First-principles data

PBE run on (11-20)-oriented LiBC surface (space group P6_3/mmc, no. 194), thickness t = 6.9 Å finished: electron affinity = 3.39 eV
PBE run on (11-20)-oriented 2H delafossite CuInO2 surface, thickness t = 6.7 Å finished: electron affinity = 4.46 eV
HSE06@PBE run on (101)-oriented Bi2O2Se surface (space group I4/mmm, no. 139), thickness t = 7.5 Å finished: electron affinity = 2.86 eV
optB86b-vdW run on magnesium cadmium chloride (MgCdCl4) (space group C2/m, no. 12), atomically thin sheet, 1 layer thick finished: electron affinity = 3.85 eV
PBE run on (001)-oriented orthorhombic Ta3N5 surface, thickness t = 5.2 Å finished: electron affinity = 4.44 eV
vdW-DF-cx run on Hf4S5Se3 (space group Cm), sheet, 2 layers (remark: doubtful) finished: electron affinity = 5.24 eV
revTPSS run on (010)-oriented alpha-HGaO2 surface, thickness t = 4.5 Å finished: electron affinity = 5.44 eV
revPBE run on (100)-oriented Pb5Se3Te2 surface (space group C2/m, no. 12), thickness t = 6.5 Å finished: electron affinity = 3.85 eV
WC run on tantalum oxide (Ta2O5), (010) surface slab, film thickness ~13 Å finished: electron affinity = 4.91 eV
PBEsol run on (100)-oriented CdHfAs2O8 surface (space group I-4m2, no. 119), thickness t = 6.9 Å finished: electron affinity = 4.88 eV
r²SCAN run on (001)-oriented TiO2-II surface, thickness t = 4.9 Å finished: electron affinity = 4.44 eV [measured: TiO2 (phase not stated): electron affinity 4.1 eV]
LDA run on (0001)-oriented phenacite-type Ge3N4 surface, thickness t = 7.8 Å finished: electron affinity = 5.62 eV
PBEsol run on zincite (ZnO), (10-10) slab, thickness t = 11.2 Å finished: electron affinity = 5.00 eV [measured: electron affinity 4.6 eV ((10-10) face)]
optB88-vdW run on 3R-MoSSe, atomically thin sheet, 2-layer (remark: doubtful) finished: electron affinity = 3.99 eV
HSE06@PBE run on (001)-oriented β-PtI2 surface (space group P2_1/c, no. 14), thickness t = 6.7 Å finished: electron affinity = 5.22 eV
PBE run on (11-20)-oriented 2H-ScCuO2 surface, thickness t = 4.9 Å finished: electron affinity = 2.18 eV
PBE run on indium scandium aluminum oxide (InScAl2O6) (space group P2_1/c, no. 14), (001) slab, thickness t = 7.7 Å finished: electron affinity = 4.59 eV
r²SCAN run on ZrO2 (space group P42/nmc), (101) surface, 5.9 Å film finished: electron affinity = 2.78 eV [measured: ZrO2 (phase not stated): electron affinity 2.5 eV]
r²SCAN run on (11-20)-oriented In3Ga2P3As2 surface (space group R3m, no. 160), thickness t = 6.1 Å finished: electron affinity = 4.66 eV
LDA run on Ge2AsP, Si incorporated on the As sublattice (site 3 of 3) in a sheet, with 16.7% silicon (remark: doubtful) finished: electron affinity = 5.29 eV
r²SCAN+rVV10 run on aluminum arsenide (AlAs), (10-10) surface slab, film thickness ~14 Å finished: electron affinity = 3.81 eV
PBE run on hafnium tungsten oxide (HfWO4) (space group P2_1/c, no. 14), (001) slab, thickness t = 10.2 Å finished: electron affinity = 3.60 eV
HSE03 run on (11-20)-oriented SiGe surface (space group P3m1, no. 156), H-capped slab of thickness 7.9 Å finished: electron affinity = 3.24 eV
HSE06 run on In2Sb2TeSe5, sheet (remark: doubtful) finished: electron affinity = 4.83 eV
AM05 run on barium silver tin selenide (BaAg2SnSe4) (space group I222, no. 23), (010) slab, thickness t = 3.7 Å finished: electron affinity = 3.44 eV
r²SCAN run on lonsdaleite (C) (space group P63/mmc), (10-11) surface, 12.5 Å film, hydrogen-capped finished: electron affinity = 0.44 eV
PBE run on GeBiInTe4 (space group R3m), sheet, 1 layer (remark: doubtful) finished: electron affinity = 4.58 eV
LDA run on (100)-oriented tetragonal HfO2 surface, thickness t = 10.8 Å (remark: doubtful: the cells may differ in a second way, such as a distortion that only some of them made, so their differences needn't come from the stated change) finished: electron affinity = 2.29 eV [measured: HfO2 (phase not stated): electron affinity 2.7 eV]
HSE06 run on 2H-SnS2, atomically thin sheet, 3-layer finished: electron affinity = 4.92 eV [measured: SnS2 (P-3m1): electron affinity 4.16 eV (single crystal, 300 K, slight surface contamination, possible band bending, XPS and IPES)]
PBEsol run on NaLaTe2 (space group R-3m), (10-10) surface, 7.9 Å film finished: electron affinity = 3.70 eV
LDA run on Bi2Sb2SeTe5 (space group Pm, no. 6), atomically thin sheet, 1 layer thick finished: electron affinity = 4.64 eV
LDA run on (110)-oriented LiAsSe2 surface (space group C2/m, no. 12), thickness t = 10.8 Å finished: electron affinity = 4.83 eV